Simulation summary

Ti2Pt2InSb (I-42d) by HSE06 → theoretical VBM–CBM gap 1.3 eV
trigonal BaZnO<sub>2</sub> (P3<sub>1</sub>21, no. 152) by HISS → theoretical VBM–CBM gap 4.8 eV
rhombohedral ordered In<sub>0.5</sub>Ga<sub>0.25</sub>Al<sub>0.25</sub>P (R3m, no. 160), at the lattice parameters of In<sub>2</sub>GaAlAs<sub>4</sub> by PBE0+SOC → theoretical VBM–CBM gap 1.8 eV [observed: unstrained In0.5Ga0.25Al0.25P (alloy, F-43m): band gap = 2.25 eV (disordered alloy, at direct-indirect crossover composition)]
orthorhombic MgSc<sub>2</sub>Pt<sub>2</sub> (Immm, no. 71) by revTPSS → theoretical VBM–CBM gap 0.0 eV
orthorhombic Cs<sub>2</sub>TlPO<sub>4</sub> (Imm2, no. 44) by PBEsol → theoretical VBM–CBM gap 3.6 eV
rhombohedral HgAl<sub>2</sub>Se<sub>2</sub> (R-3m, no. 166), at the lattice parameters of HgGa<sub>2</sub>Se<sub>2</sub> by mBEEF → theoretical VBM–CBM gap 2.2 eV
orthorhombic MnIr<sub>2</sub> (Cmmm, no. 65) by LDA → theoretical VBM–CBM gap 0.0 eV
monoclinic TiPt<sub>3</sub>S<sub>3</sub>Se<sub>5</sub> (Pm, no. 6) by HSE06+D3(BJ) → theoretical VBM–CBM gap 0.2 eV
Cs2GeF2Cl4 (I4/mmm) by DD-PBE0 → theoretical VBM–CBM gap 6.7 eV
trigonal ordered Cs<sub>0.5</sub>K<sub>0.5</sub>ZnP (P-3m1, no. 164) by HSE06 → theoretical VBM–CBM gap 1.3 eV
rhombohedral VNbC (R3m, no. 160) by r2SCAN → theoretical VBM–CBM gap 0.0 eV
wurtzite GaAs, under biaxial strain of -1.5% in the (11-20) plane by HSE06 → theoretical VBM–CBM gap 1.3 eV [observed: unstrained GaAs (zincblende, F-43m): band gap = 1.42 eV (300 K, spectroscopic ellipsometry)]
ZrIrSb (F-43m), -1.2% biaxial strain in the (001) plane by r2SCAN → theoretical VBM–CBM gap 1.6 eV [observed: unstrained ZrIrSb (F-43m): optical gap = 1.9 eV (diffuse reflectance)]
rhombohedral Ba<sub>3</sub>W<sub>2</sub>O<sub>9</sub> (R-3m, no. 166) by M06-SX → theoretical VBM–CBM gap 4.7 eV
monoclinic LuAlCl<sub>6</sub> (C2, no. 5) by GAM → theoretical VBM–CBM gap 4.9 eV
tetragonal AuCu<sub>2</sub>SbS<sub>4</sub> (I-42m, no. 121), uniaxial strain ε = -1% along [001] by r2SCAN+SOC → theoretical VBM–CBM gap 0.0 eV
Cr6O (P-31m) by r2SCAN-L → theoretical VBM–CBM gap 0.0 eV
MoGeSi (Fdd2) by r2SCAN → theoretical VBM–CBM gap 0.0 eV
Pb3SSe2 (C2/c) by HSE06 → theoretical VBM–CBM gap 0.7 eV
monoclinic ordered Mg<sub>0.5</sub>Cd<sub>0.25</sub>Zn<sub>0.25</sub>O (Cm, no. 8), under biaxial strain of +1% in the (001) plane by PBEsol → theoretical VBM–CBM gap 1.3 eV
orthorhombic Cu<sub>2</sub>GeS<sub>2</sub>Te (Imm2, no. 44), at 12 gigapascals by HSE06 → theoretical VBM–CBM gap 1.1 eV
monoclinic Li<sub>2</sub>SnI<sub>4</sub> (C2/m, no. 12) by r2SCAN → theoretical VBM–CBM gap 2.4 eV
tetragonal NaBaAgSnTe<sub>4</sub> (I-4, no. 82) by HSE06 → theoretical VBM–CBM gap 1.2 eV
trigonal Cd<sub>3</sub>Zn<sub>3</sub>S<sub>5</sub>Te (P3m1, no. 156) by revPBE0 → theoretical VBM–CBM gap 1.2 eV
tetragonal Ag<sub>2</sub>Cu<sub>2</sub>TiS<sub>4</sub> (I-42m, no. 121) by HISS → theoretical VBM–CBM gap 2.9 eV
tetragonal Zr<sub>4</sub>AuZn<sub>3</sub> (P4/mmm, no. 123) by OFR2 → theoretical VBM–CBM gap 0.0 eV
chalcopyrite AgGaS2 (I-42d) by GW (G0W0@r2SCAN) → theoretical VBM–CBM gap 2.3 eV [observed: band gap = 2.7 eV (chalcopyrite, 298 K)]
rhombohedral NaFeS<sub>3</sub> (R-3, no. 148), under biaxial strain of -2% in the (0001) plane by mBJ → theoretical VBM–CBM gap 0.0 eV
orthorhombic ordered Ga<sub>0.5</sub>Al<sub>0.5</sub>As<sub>0.5</sub>Sb<sub>0.5</sub> (Pmm2, no. 25), -2.4% equibiaxial strain in (001), other strain components zero by SG4 (remark: doubtful: the gap is so narrow that the bands may be crossed or inverted) → theoretical VBM–CBM gap 0.1 eV
monoclinic ordered K<sub>1.5</sub>Rb<sub>0.5</sub>LiBi (Pm, no. 6) by PBEsol → theoretical VBM–CBM gap 0.4 eV
CdHgZnSe3 (Pmm2) by PBEsol0 → theoretical VBM–CBM gap 1.5 eV
hexagonal KAgTe (P-62m, no. 189) by HSE06 (remark: doubtful) → theoretical VBM–CBM gap 0.3 eV